(110) cubic Rb2Se surface, 11.5 Å slab / r²SCAN / computed E_g^dir 2.080 eV
rhombohedral Sb2Se2Te (R3m), 2D sheet, 3-layer / GGA-PBE / computed E_g^dir 0.169 eV
MgSr2H6, (10-10)-oriented film, thickness ≈ 9 Å, indices referred to the ordered cell, I substituted for the outermost H / GGA-PBEsol / computed E_g^dir 1.816 eV
(10-10) rhombohedral InScN2 surface (R-3m), 3.8 Å slab / r2SCAN+D3(BJ) / computed E_g^dir 0.631 eV
Ga3AlN4 (P3m1), (11-20) surface, 4.8 Å film / GGA-PBE / computed E_g^dir 1.332 eV [expt.: Ga3AlN4 (alloy, P63mc): band gap = 3.95 eV (film, 106 nm, 300 K, spectroscopic ellipsometry)]
orthorhombic Hg4CdS5 (Imm2) / HSE / computed E_g^dir 0.699 eV
(11-20) trigonal Zn4S3Se surface (P3m1), 5.7 Å slab / DFT-LDA / computed E_g^dir 2.618 eV
(11-20) rhombohedral AlGaIn2Sb4 surface (R3m), 9.1 Å slab / revPBE / computed E_g^dir 0.998 eV
(100) orthorhombic AlGa2NP2 surface (Imm2), 5.4 Å slab / GGA-PBE / computed E_g^dir 0.359 eV
InGaAlAs3, (010) film, about 10 Å thick ({100} on the underlying tetragonal axes), with P for the outermost As / HSE06@PBE / computed E_g^dir 1.576 eV
(100) orthorhombic LiSiNO surface (Pca21), 10.5 Å slab / HSE06@PBE / computed E_g^dir 5.058 eV
(010) monoclinic Ge2SiC3 surface (Cm), 6.4 Å slab / HSE / computed E_g^dir 1.060 eV
(10-10) CsNiCl3-type CdCsBr3 surface, 13.2 Å slab / GGA-PBEsol / computed E_g^dir 3.015 eV [expt.: bulk CdCsBr3 (P63/mmc): optical gap = 4.1 eV (experimental value quoted from earlier work)]
rhombohedral InTe (R3m), 2D sheet, 3-layer / PBE+D3(BJ) / computed E_g^dir 0.825 eV [expt.: InTe (P63/mmc): band gap = 2.1 eV (film, 1 layer, scanning tunnelling spectroscopy)]
tetragonal ReNaO4 (I41/a) / HSE06@PBE / computed E_g^dir 5.182 eV
(10-10) hexagonal ZnS surface, 6.6 Å slab / HSE06@PBE / computed E_g^dir 3.559 eV [expt.: bulk ZnS (2H, P63mc): band gap = 3.91 eV (2 K, gap at Gamma)]
(11-20) rhombohedral AlSc3N4 surface (R-3m), 6.2 Å slab / GGA-PBE / computed E_g^dir 1.486 eV
(10-10) Si-XII surface, 8.9-Å-thick slab passivated with hydrogen / GGA-PBE / computed E_g^dir 1.158 eV [expt.: bulk Si (phase not stated): smallest direct gap = 3.4 eV (4.2 K, at the Γ point)]
(001) tetragonal GeO2 surface (P43212), 5.5 Å slab / HSE06@PBE / computed E_g^dir 3.736 eV [expt.: bulk GeO2 (rutile, P42/mnm): band gap = 4.68 eV (10 K, optical absorption)]
(11-20) rhombohedral AgLiCl2 surface (R-3m), 5.6 Å slab / PBE0@PBE / computed E_g^dir 4.590 eV
trigonal Zn4SSeTe2 (P3m1) / HSE06@PBE / computed E_g^dir 1.311 eV
(010) monoclinic Sr2CN2Cl2 surface (C2/m), 4.2 Å slab / HSE06@PBE / computed E_g^dir 4.371 eV
BeZn2S2Se (Imm2), (010) surface, 22.2 Å film / PBE0@PBE / computed E_g^dir 4.427 eV
In2SeS (Cm), sheet, 3 layers / HSE06@PBE / computed E_g^dir 2.381 eV